* wurtzite ZnS (No. 186), +3% [1-100] uniaxial strain, lateral dimensions fixed: GGA-PBE electron band mass 0.17 m₀ [experimental value: unstrained ZnS (P63mc): electron mass 0.28 m_e (experimental value quoted from Madelung's 1992 compilation)]
* orthorhombic TiSO5 (No. 62), [100]–[001] shear strain: +3%: DFT-LDA (remark: doubtful) electron band mass 1.03 m₀
* 4H-SiC (P63mc), -3.6% biaxial strain in the (0001) plane: r²SCAN electron band mass 0.34 m₀ [experimental value: unstrained SiC (4H, P63mc): electron mass 0.36 m_e (300 K)]
* rhombohedral PbMg3S4 (No. 160), at a pressure of 2 GPa: GGA-PBE electron band mass 0.79 m₀
* rhombohedral ordered Ge1.5Si1.5N4 (No. 146), [0001]–[11-20] shear strain: +1.5%: GGA-PBEsol electron band mass 0.36 m₀
* orthorhombic Li2AgCl3 (No. 71), +2.4% (100) biaxial strain: PW91 electron band mass 0.44 m₀
* trigonal InGaAlN3 (No. 156), +2.25% (0001) biaxial strain: GGA-PBEsol electron band mass 0.14 m₀
* orthorhombic ordered Hf0.5Zr0.5GeO4 (No. 47), -1% (001) biaxial strain: GGA-PBE electron band mass 0.27 m₀
* rhombohedral LaSb5O12 (No. 166), biaxially strained by +1.5% in the (0001) plane, cell otherwise fixed: GGA-PBEsol (remark: doubtful) electron band mass 1.39 m₀
* HfTi3O8 (C2/m), -3% uniaxial strain along [010]: GGA-PBEsol (remark: doubtful) electron band mass 0.75 m₀
* 2H-AlN: r2SCAN+D3(BJ) electron band mass 0.31 m₀
* orthorhombic ordered Sn0.25Ge0.75O2 (No. 71): GGA-PBE (remark: doubtful) electron band mass 0.19 m₀
* W3MoSe4Te3S (Pm), +2.25% shear strain between [100] and [010]: PBE+D3(BJ) (remark: doubtful) electron band mass 0.46 m₀
* Al2GeSiO7 (Cm): revPBE electron band mass 0.46 m₀
* In4GaAl2P7 (R3m), at 1 GPa: GGA-PBE electron band mass 0.11 m₀
* tetragonal Sr2CaHf2O7 (No. 107): GGA-PBE electron band mass 0.52 m₀
* rock-salt NaBr (Fm-3m), -3.6% biaxial strain in the (001) plane, other dimensions held: GGA-PBEsol electron band mass 0.30 m₀
* tetragonal ordered SrHf0.5Ti0.5O3 (No. 123), uniaxial strain ∥ [100]: -3%: GGA-PBEsol electron band mass 0.58 m₀
* orthorhombic ordered Ba0.5Sr0.5ZrO3 (No. 25): revTPSS electron band mass 0.57 m₀
* tetragonal Rb3NbO8 (No. 121), -1.5% (100) biaxial strain: revTPSS electron band mass 2.22 m₀
* monoclinic ZnSiO3 (No. 8): PBE+D3(BJ) electron band mass 0.31 m₀
* trigonal ordered Mg0.5Zn0.5O (No. 156), -1.2% (0001) biaxial strain: AM05 electron band mass 0.27 m₀
* InBN2 (R3m), at 10 GPa: optB88-vdW electron band mass 0.19 m₀
* Al2AsSb (R3m): GGA-PBEsol electron band mass 0.10 m₀
* In2GaAl3N6 (P31m), +1.2% uniaxial strain along [0001]: RPBE electron band mass 0.18 m₀
* Sb2Ge2Se2S3 (P3m1): rev-vdW-DF2 (remark: doubtful: the gap is so narrow that the bands may be inverted) electron band mass 0.19 m₀
* tetragonal ordered CaZr0.5Ti0.5O3 (No. 99): GGA-PBEsol electron band mass 0.76 m₀
* cubic Cs2SnF6 (No. 225): r²SCAN electron band mass 0.69 m₀
* double perovskite Ba2YNbO6: r²SCAN (remark: doubtful) electron band mass 0.71 m₀
* hexagonal SiO2 (No. 182), +1.5% (11-20) biaxial strain: GGA-PBE electron band mass 0.56 m₀ [experimental value: SiO2 (amorphous): electron mass 0.5 m_e (film, tunnelling effective mass, thermally grown thin oxide, Fowler-Nordheim tunnelling)]
* monoclinic Sc4GeO8 (No. 12): GGA-PBE electron band mass 0.76 m₀
* orthorhombic GaNbO4 (No. 26): GGA-PBE (remark: doubtful) electron band mass 2.33 m₀